Task: estimate the PW91 result for Ga2Sr (P6/mmm).
Answer: density of electronic states g(E) within roughly 0.2 eV on either side of the Fermi level 0.449 states/eV per atom, Fermi velocity averaged over the Fermi surface 5.251 10⁵ m/s, G_Hill 31.08 GPa, aggregate Young's modulus Y (VRH) 74.25 GPa, C11 102.6 GPa and C12 21.40 GPa

Q: What does DFT (PBE) give for ordered ZnSe0.5Te0.5 (P3m1) (remark: without LO-TO splitting)?
A: The highest phonon wavenumber at q = 0 (without LO–TO splitting) is 197 cm⁻¹.

Task: estimate the DFT (PBEsol) result for rock-salt BaTe (Fm-3m) (+3.6% uniaxial strain along [001]).
Answer: static k value 14.1

Q: What does WC give for InAgCs4H8 (Cmmm)?
A: The V/N is 24.9 Å^3/atom.

Task: estimate the DFT (PBEsol) result for Ni3TiSi3Ge (Pm) (constrained to the TiPt3Si3Ge lattice).
Answer: density of electronic states g(E) within roughly 0.2 eV on either side of the Fermi level 0.711 states/eV per atom

Task: estimate the revPBE result for Au3NaSe2 (P-3m1).
Answer: electron band mass 0.24 m_e

Q: What does DFT (PBE) give for ZrTiPdSi3 (Amm2)?
A: The density of electronic states g(E) within roughly 0.2 eV on either side of the Fermi level is 0.695 states/eV per atom.

Task: estimate the DFT (PBE) result for a 2D sheet of MoReS2Se2 (biaxially strained in plane by +0.5%).
Answer: ⟨d_NN⟩ 2.439 angstrom, separation of the outermost nuclei along the surface normal 3.403 angstrom, d_min(S–first shell) 2.372 angstrom and longest S bond length in the first coordination shell 2.479 angstrom

Q: What does r2SCAN meta-GGA give for Al2LuLaO6 (P-3m1)?
A: The V/N is 12.4 Å^3/atom.

Q: What does r2SCAN meta-GGA give for PtP2 (Pa-3) (constrained to the PtAs2 lattice)?
A: The calculated E_gap is 0.52 eV.

Task: estimate the PET-OMat-S (machine-learned potential) result for Zn2TlNaCl6 (Pmm2) (external pressure of 5 GPa).
Answer: V/N 21.8 Å^3/atom

Q: What does DFT (PBEsol) give for Al2InScN4 (P-42m) (constrained to the ScGaAl2N4 lattice)?
A: The softest optical mode frequency at q = 0 (negative if unstable) is 158.5 cm⁻¹, the ε_∞ (isotropic average) is 5.857, the long-wavelength refractive index n_∞ averaged over polarisation directions is 2.420 and the signed birefringence (n_ε − n_ω) is 0.060.

Task: estimate the DFT (PBE) result for ordered ZnS0.5Se0.5 (P-4m2) ((110) plane strained biaxially by +0.75%).
Answer: strain along the (110) plane normal -0.861 %

Task: estimate the PW91 result for zincblende AlP (F-43m).
Answer: calculated direct band gap 3.412 eV
Measurements on it find a smallest direct gap of 3.6 eV (cubic, 4.2 K, at Γ point).

Task: estimate the SevenNet-0 (machine-learned potential) result for Sn4Cu3Ni5 (P3m1) (remark: doubtful: it relaxed to a cell whose proportions differ from the given one's by over 8%).
Answer: formation energy per atom -0.05 eV per atom

Q: What does SCAN give for AlTi (P-6m2)?
A: The V/N is 16.5 Å^3/atom.

Task: estimate the PET-MAD-S 1.6 (machine-learned potential) result for Sr2RbAsI2 (P-6m2).
Answer: V/N 39.4 Å^3/atom

Task: estimate the PBE+U result for TaLi2AsO6 (R-3).
Answer: orientationally averaged effective hole mass (harmonic average) 2.277 m_e

Task: estimate the HSEsol result for PbSi7C8 (P3m1).
Answer: calculated direct band gap 1.881 eV

Task: estimate the GFN1-xTB (tight binding) result for TiVCN (P4/mmm) (+2.4% [001]/[110] shear strain).
Answer: strain energy 1.906 meV per atom and σ_shear 2.861 GPa

Task: estimate the PET-OMat-S (machine-learned potential) result for Al3Ag3Ni (Cm).
Answer: G_Hill 29.36 GPa and aggregate Young's modulus Y (VRH) 80.27 GPa

Q: What does DFT (PBE) give for AlSc2N3 (P-3m1) (constrained to the Sc2GaN3 lattice)?
A: The C33 is 415.3 GPa, the C44 is 115.4 GPa, the ν_VRH is 0.223, the polycrystalline P-wave velocity is 9.195 km s⁻¹, the polycrystalline transverse sound velocity is 5.490 km s⁻¹ and the Debye temperature from elastic constants is 814.9 K.

Task: estimate the DFT (PBE) result for rhombohedral Al4C3 (R-3m) ((0001) plane strained biaxially by +3%).
Answer: strain energy 25.17 meV per atom and average in-plane normal stress (+ tensile, − compressive) 10.88 GPa

Task: estimate the DFT (PBE) result for a 2D sheet of In4N3Cl3 (remark: doubtful).
Answer: orientationally averaged effective hole mass (harmonic average) 0.200 m_e

Task: estimate the DFT (PBEsol) result for AgNaNiF4 (I4mm).
Answer: formation energy per atom -1.65 eV per atom

Q: What does PET-OMat-S (machine-learned potential) give for Mn3Fe13 (P4/mmm)?
A: The V/N is 11.3 Å^3/atom.

Task: estimate the DFT (PBEsol) result for Li2Si (R-3m) (-1% strain applied along the [0001] axis).
Answer: calculated E_gap 0.00 eV

Task: estimate the DFT (PBE) result for Mn (I4/mmm).
Answer: V/N 11.5 Å^3/atom
Experiment gives Mn (I-43m) a volume of 12.20 Å³/atom (diffraction).

Task: estimate the DFT (PBE) result for VWNb2O8 (Cmm2) (remark: not the ground state; doubtful: it includes the strain energy of another functional's geometry).
Answer: formation energy per atom -2.29 eV per atom

Task: estimate the DFT (PBEsol) result for MgAlInO4 (R3m).
Answer: C13 115.3 GPa, C33 268.0 GPa, C44 70.02 GPa, ν_VRH 0.323, polycrystalline P-wave velocity 7.260 km s⁻¹ and polycrystalline transverse sound velocity 3.714 km s⁻¹

Task: estimate the PW91 result for rock-salt ZrC (Fm-3m).
Answer: density of electronic states g(E) within roughly 0.2 eV on either side of the Fermi level 0.153 states/eV per atom and Fermi velocity averaged over the Fermi surface 5.603 10⁵ m/s

Task: estimate the r2SCAN meta-GGA result for Ni2Pt2GeSi3 (Pm) (remark: doubtful: it includes the strain energy of another functional's geometry).
Answer: formation energy per atom -0.52 eV per atom